DFT results

Q: What does PBEsol give for Hf3Ag2AuZn6 [Immm]?
A: The formation energy per atom is -0.15 eV/atom.

Task: estimate the HSE06 result for α-PbO2-type germanium dioxide.
Answer: average volume per atom 9.1 Å^3/atom
In experiments on GeO2 (P42/mnm), the volume is 9.22 Å³/atom (diffraction).

Q: What does HSE06+D3 give for Br [I4/m] (remark: doubtful: two programs disagree under rVV10)?
A: The calculated lowest direct bandgap is 2.905 eV.

Task: estimate the revTPSS result for Cr3PtN [Pm-3m] (remark: not the ground state; doubtful).
Answer: N(E) within ~0.2 eV of EF 1.424 states/eV per atom

Task: estimate the PBEsol result for chalcopyrite magnesium silicon phosphide (+0.75% shear strain between [100] and [001]).
Answer: lowest optical phonon frequency at Γ (imaginary shown as negative) 114.8 1/cm

Q: What does PBEsol give for TiRh2Al3 intermetallic [P4/mmm]?
A: The average volume per atom is 14.1 Å^3/atom.

Task: estimate the PBEsol result for hafnium germanate [I41/a].
Answer: calculated band-gap energy 4.21 eV

Task: estimate the PBEsol result for Ti2NiGa intermetallic [P4/mmm].
Answer: compression modulus 146 GPa

Task: estimate the r2SCAN result for ZrW2AlC2 (zirconium tungsten aluminum carbide) [P63/mmc].
Answer: intrinsic resistivity at 300 K 86.4 uOhm cm

Q: What does HSE06 give for In2Ga2TiN5 (indium gallium titanium nitride) [R3m]?
A: The calculated band-gap energy is 0.00 eV.

Q: What does PBEsol give for Ti5Au [Cmmm] (remark: without LO-TO splitting)?
A: The highest Γ-point phonon frequency is 271 1/cm.

Task: estimate the PBEsol result for Mo2H (molybdenum hydride) [C2/m] (on the lattice of V2H).
Answer: N(E) within ~0.2 eV of EF 0.674 states/eV per atom, average vF 5.381 10⁵ m/s, ħω_p (directional average) 8.273 eV and ρ × λ (directional average) 4.611 10⁻¹⁶ Ω m²

Task: estimate the optB86b-vdW result for Li2CdGeSe2Te2 [C2].
Answer: calculated band-gap energy 1.08 eV

Task: estimate the PBEsol result for MgCuZn2 [Cmmm] (remark: doubtful: it relaxed to a cell whose proportions differ from the given one's by over 8%).
Answer: average volume per atom 14.4 Å^3/atom

Task: estimate the r2SCAN result for PbSc2RuO6 (lead scandium ruthenium oxide) [R3] (-1% biaxial strain in the (0001) plane).
Answer: lowest optical phonon frequency at Γ (imaginary shown as negative) -842.0 1/cm

Q: What does SCAN+rVV10 give for Nb2MoAl intermetallic [P42/mmc]?
A: The calculated band-gap energy is 0.00 eV.

Q: What does PBEsol give for copper indium diselenide [P-4m2]?
A: The average volume per atom is 24.1 Å^3/atom.
When CuInSe2 (I-42d) is measured, the volume is 24.30 Å³/atom (293 K, diffraction).

Task: estimate the PET-OMat-S (machine-learned potential) result for Rb3NaI4 [Cmmm].
Answer: average volume per atom 48.1 Å^3/atom

Task: estimate the PBEsol result for Cd3ZnTe4 [Pmm2] (remark: doubtful).
Answer: static εr 11.9

Q: What does r2SCAN give for L10 CoPt [P4/mmm] (+2% uniaxial strain along [001])?
A: The lowest optical phonon frequency at Γ (imaginary shown as negative) is 148.6 1/cm.

Q: What does PBEsol+D3(BJ) give for cubic gallium nitride (+1.5% shear strain between [110] and [001]) (remark: without LO-TO splitting)?
A: The highest Γ-point phonon frequency is 554 1/cm.
In experiments on unstrained GaN (F-43m), the highest zone-centre phonon is 552 cm⁻¹.

Q: What does LDA give for Na2InGaS4 [I-4]?
A: The formation energy per atom is -0.99 eV/atom.

Q: What does rVV10 give for CrIrSe (chromium iridium selenide) [Cmcm] (on the lattice of CrIrTe)?
A: The lowest optical phonon frequency at Γ (imaginary shown as negative) is 74.57 1/cm.

Task: estimate the TM result for CaCdHgF6 (calcium cadmium mercury fluoride) [Imm2].
Answer: average volume per atom 13.7 Å^3/atom

Q: What does HISS give for chromium disulfide [Pa-3]?
A: The max. atomic spin moment ms is 2.926 Bohr magnetons.

Q: What does PBEsol give for Cs2MgSnCl6 (cesium magnesium tin chloride) [Fm-3m]?
A: The hole effective mass mh* harmonically averaged over directions is 1.264 m_e, the VRH shear modulus G is 14.40 GPa, the Hill Young's modulus EH is 37.37 GPa, the c11 is 61.24 GPa and the c12 is 15.50 GPa.

Q: What does PBEsol give for La2VNiO6 (lanthanum vanadium nickel oxide) [R-3] (remark: not the ground state; without LO-TO splitting)?
A: The highest Γ-point phonon frequency is 614 1/cm.

Q: What does r²SCAN+D3(BJ) give for WHfS4 [P-6m2]?
A: The lowest optical phonon frequency at Γ (imaginary shown as negative) is 21.34 1/cm.

Task: estimate the optB86b-vdW result for RbInO2 (rubidium indium oxide) [R3m] (remark: doubtful).
Answer: hole effective mass mh* harmonically averaged over directions 1.896 m_e

Q: What does revTPSS give for Nb5W [Cmmm]?
A: The N(E) within ~0.2 eV of EF is 1.260 states/eV per atom.

Q: What does r2SCAN give for La3YO6 (lanthanum yttrium oxide) [Cm]?
A: The mean bond length at the Y site for 7-fold coordination is 2.445 Å and the mean bond length at the La site for 7-fold coordination is 2.516 Å.

Q: What does HSE06 give for Sr2Zn2BiSbF2 [P4mm] (remark: without LO-TO splitting)?
A: The highest Γ-point phonon frequency is 250 1/cm.